Simulation summary

Experimentally, Se (P3121) has a volume of 27.10 Å³/atom (diffraction).
Task: estimate the PET-MAD-S 1.6+D3(BJ) (machine-learned potential) result for Se (elemental selenium) (P3₁21, No. 152) (remark: doubtful: it relaxed to a cell whose proportions differ from the given one's by over 8%).
Answer: mean atomic volume 27.6 Å³/atom

Q: What does DFT (r2SCAN) give for bulk Janus 3R-MoSSe?
A: The CBM effective mass is 0.58 mₑ.

Q: What does WC give for TlZn₃PAs₂ (P-6m2, No. 187) (+1% (0001) biaxial strain, out-of-plane dimension fixed)?
A: The electronic density of states near the Fermi level (within about 0.2 eV) is 0.522 states/eV per atom.

When FeSrO2 (P4/mmm) is measured, a = 3.991, c = 3.475 Å (295 K, synchrotron powder X-ray diffraction).
Q: What does DFT (PBE) give for infinite-layer FeSrO₂?
A: The density is 5.394 g/cc, the average nearest-neighbor distance ⟨dNN⟩ is 2.127 Å, the cell parameter a is 3.918 Å, the lattice parameter c is 3.519 Å and the mean Sr-site bond distance (CN = 8) is 2.633 Å.

Task: estimate the DFT (PBEsol) result for MnVSr₃O₈ (R3m, No. 160) (+3% isotropic strain within the (0001) plane).
Answer: cell parameter a 5.702 Å, lattice parameter c 19.73 Å, density 4.455 g/cc, average nearest-neighbor distance ⟨dNN⟩ 1.873 Å, d_min(V–first shell) 1.686 Å and maximum first-shell V–neighbour separation r_max 1.725 Å

Q: What does DFT (LDA) give for Ni₂LaGe₂ (I4/mmm, No. 139) (pressure: 8 GPa)?
A: The mean atomic volume is 15.6 Å³/atom.

Q: What does DFT (PBEsol) give for Al₄Ga₄P₇Sb (Pm, No. 6)?
A: The hole effective mass mh* harmonically averaged over directions is 0.231 mₑ.

Q: What does DFT (PBE) give for hexagonal molybdenum monophosphide (+2.4% isotropic strain within the (0001) plane)?
A: The electronic density of states near the Fermi level (within about 0.2 eV) is 0.480 states/eV per atom, the Fermi-surface average of vF is 5.277 10⁵ m/s, the energy relative to the unstrained structure is 18.25 meV atom⁻¹ and the half-trace of the in-plane stress tensor (compression negative) is 8.107 GPa.